LaFeGe<sub>3</sub> in I4mm / LDA / E<sub>f</sub> -0.60 eV/atom
Tl<sub>4</sub>OF<sub>2</sub> in I-42m / vdW-DF-cx / calculated energy gap of a single layer in vacuum 2.46 eV
UWO<sub>6</sub> in P4 / r²SCAN+D4 / volume 15.4 Å³/atom
NaLaSe<sub>2</sub> in R-3m / r²SCAN+rVV10 / volume 28.0 Å³/atom
TiRe4OsN2 in P3m1 / PBEsol / volumetric mass density 17.58 g/cm^3 / DOS at the Fermi level 0.48 per eV per atom
CaLa2PtGe2 in Pnma, (001) surface / r2SCAN / surface energy σ 0.84 J/m2
ε-ZrH2 in I4/mmm / r²SCAN+rVV10 / volumetric mass density 5.67 g/cm^3 / cohesive energy (E<sub>coh</sub>) 4.21 eV/atom / DOS at the Fermi level 0.18 per eV per atom; vs expt.: density 5.6 g/cm³ (298 K), cohesive energy 4.19 eV per atom
tetragonal BiOI in P4/nmm / r²SCAN+rVV10 / layer exfoliation energy 17.1 meV/Å^2
Ba<sub>2</sub>SeS in R-3m / the study of doping limits (r²SCAN, against HSE06's band edges) / lowest Fermi level attainable by p-type doping, referenced to the VBM -0.15 eV / n-type doping limit below the CBM -1.50 eV
Tb<sub>5</sub>MgNi<sub>2</sub> in I4/mcm / r2SCAN (remark: 4f levels left out) / calculated energy gap 0.00 eV
Ba<sub>3</sub>AuH<sub>5</sub> in P6<sub>3</sub>/mmc / r2SCAN / E<sub>f</sub> -0.61 eV/atom
Cs<sub>3</sub>Sb<sub>2</sub>Cl<sub>9</sub> in R3m / r²SCAN+rVV10 / volume 31.4 Å³/atom; vs expt.: Cs3Sb2Cl9 (P321): volume 33.68 Å³/atom (diffraction)